Simulation summary

compound; space group; case; functional; remark; result; experiment
trigonal NbWSe3Te; P3m1; +3% biaxial strain in the (0001) plane; PBE+D3(BJ); -; "near-Fermi-level density of states (DOS, window half-width ≈ 0.2 eV) 0.553 states/eV per atom; E_strained − E_unstrained 20.14 meV atom⁻¹; mean biaxial stress (tension positive) 5.090 GPa"; -
tetragonal LiCaSb; P4/nmm; +2% biaxial strain in the (001) plane; GW (G0W0@PBE); -; calculated band-gap energy 1.75 eV; -
1T-FeCl2; -; -3% biaxial strain in the (0001) plane; rev-vdW-DF2; -; volume 19.5 Å3/atom; unstrained FeCl2 (R-3m): volume = 21.91 Å³/atom (diffraction)
cubic ordered Mg0.75Zn0.25O; P-43m; -1% biaxial strain in the (001) plane; PBE+D3(BJ); -; "E_strained − E_unstrained 1.219 meV atom⁻¹; mean biaxial stress (tension positive) -1.003 GPa"; -
hexagonal NbPBr; P-6m2; -0.5% biaxial strain in the (0001) plane; PBE+D3(BJ); -; "near-Fermi-level density of states (DOS, window half-width ≈ 0.4 eV) 0.669 states/eV per atom; E_strained − E_unstrained 0.541 meV atom⁻¹; mean biaxial stress (tension positive) -0.849 GPa"; -
rhombohedral Mg2SnGeO6; R3; +1% biaxial strain in the (0001) plane, other dimensions held; PBE; -; electron effective mass 0.29 m_e; -
monoclinic Zr4SSe5Te2; Pm; -; PBE+D3(BJ); -; "ρ 5.753 g/cm^3; ⟨d_NN⟩ 2.688 Å; a 6.398 Å; cell parameter along the b axis 3.701 Å; unit-cell parameter c 12.76 Å; conventional unit cell angle β 90.08 °"; -
hexagonal Pd2Ge; P6_3/mmc; -; PET-OMat-S (machine-learned potential); -; volume 15.3 Å3/atom; -
In3Sr; P63/mmc; -; PET-MAD-S 1.6 (machine-learned potential); -; E_f -0.44 eV per atom; -
zinc-blende ZnS; -; -; HSE06; -; calculated band-gap energy 2.93 eV; band gap = 3.66 eV (zincblende, 300 K)
tetragonal AgLi; P4/mmm; -; LDA; -; volume 14.2 Å3/atom; AgLi (Pm-3m): volume = 15.90 Å³/atom (diffraction)
trigonal Al3PAsSb; P3m1; on the lattice of Ga3PAsSb; PET-MAD-S 1.6 (machine-learned potential); without LO-TO splitting; maximum zone-center phonon frequency (no LO-TO splitting) 422 cm⁻¹; -